Calculated properties

crystal  space group  case  functional  remark  calculated minimum direct energy gap [eV]  experiment
AgNbO3  P4/mbm  +2% biaxial strain in the (001) plane  HSE06@PBE  -  2.913  unstrained AgNbO3 (Pbcm): band gap = 2.8 eV (polycrystal, UV-vis absorption)
Na2NiO2  Cmc21  -  r2SCAN0  -  4.960  -
Cd7S6Se  R3m  -  WC  -  0.538  -
ordered W0.5Mo0.5Se2  P-3m1  at 1.5 GPa  HSE06@PBE  -  1.953  W0.5Mo0.5Se2 (alloy, P63/mmc) at ambient pressure: smallest direct gap = 1.6 eV (80 K, reflectance)
Se3Cl2  P21/c  -  HSE06@PBE  -  2.399  -
cubic perovskite calcium tin oxide  -  -  HSE06  -  4.498  -
ordered KTa0.5Nb0.5O3  Pm  -2.25% (001) biaxial strain  HSE06@PBE  -  4.469  -
ZnTe  F-43m  -1.5% uniaxial strain along [110]  PBE  -  1.032  unstrained ZnTe (F-43m): band gap = 2.3 eV (bulk)
AlGaAs2  Pmn21  -  PBE  -  1.071  -
cubic rubidium selenide  -  +0.8% (110) biaxial strain  PBE0@PBE  -  3.563  -
delafossite ScCuO2  R-3m  uniaxial strain ∥ [0001]: +1.2%  PBEsol  -  2.183  unstrained ScCuO2 (3-layer polytype, R-3m): optical gap = 3.88 eV (powder, UV-vis absorption spectra)
MgZn2O3  P3m1  -  r2SCAN  -  1.684  MgZn2O3 (alloy, P63mc): band gap = 3.99 eV (film, optical transmission)
ordered Mg0.5Zn0.5Se0.25Te0.75  Fmm2  uniaxial strain ∥ [100]: -0.5%  r2SCAN  -  2.035  -
ordered Hf0.5Zr0.5O2  I41/a  +2% (001) biaxial strain  r2SCAN  -  4.521  -
tetragonal perovskite barium titanium oxide  -  -  B3LYP  -  4.083  smallest direct gap = 3.05 eV (tetragonal, single crystal, 298 K, from k^2 extrapolation, optical absorption edge)
GaAl2As3  P3m1  -  GW (G₀W₀@PBE)  -  1.722  -
ZrGe2SiO8  P3m1  -  HSE06  -  5.115  -
Na2HgO2  I4/mmm  sheared by +3.6% between the [100] and [001] axes  rSCAN  -  2.134  -
Ba3B2P4  P212121  -  PBE0@PBE  -  2.903  -
wurtzite magnesia  -  sheared by +2.25% between the [1-100] and [11-20] axes  HSE06@PBE  -  5.070  unstrained MgO (Fm-3m): band gap = 7.83 eV
AlB7N8  Amm2  -  GFN1-xTB (tight binding)  doubtful: it relaxed to a cell whose proportions differ from the given one's by over 8%  2.061  -
Cd2Ga2O5  P-3m1  at 6 GPa  GW (G₀W₀@PBE)  -  1.738  -
Sc2InGaO6  P-3m1  +1.5% uniaxial strain along [0001]  PBE  -  2.001  -
In2S3  R-3m  -  GW (G₀W₀@PBE)  -  1.593  In2S3 (β, tetragonal, spinel type, I41/amd): smallest direct gap = 2.03 eV
BaNbAsO6  P312  -  GW (G₀W₀@PBE)  -  3.743  -
Ca3SnI8  P3m1  -  rev-vdW-DF2  -  2.190  -
CuPt-ordered GaP0.5As0.5  -  -  HSE06@PBE  -  1.810  GaP0.5As0.5 (alloy, F-43m): smallest direct gap = 2.04 eV (polycrystal, 1e+17 carriers per cm³, 300 K, electroreflectance)
La4LuSc3O12  P-1  sheared by +1.5% between the [010] and [100] axes  PBE0  -  6.619  -
GaP (gallium(III) phosphide)  R-3m  -  GW (G₀W₀@PBEsol)  -  1.734  GaP (F-43m): smallest direct gap = 2.88 eV (0 K, optical absorption)
ZrSi2O6  C222  ε = -3% along [010], all other strain components zero  HSE06@PBE  -  7.019  -
PbCdSeTe  R3m  -3% uniaxial strain along [11-20]  HSE06  -  1.384  -
AlB2P2As  Imm2  uniaxial strain ∥ [010]: -2%  HSE06@PBE  doubtful: the step to a band edge, which was taken from another method's bands, may not hold here  1.164  -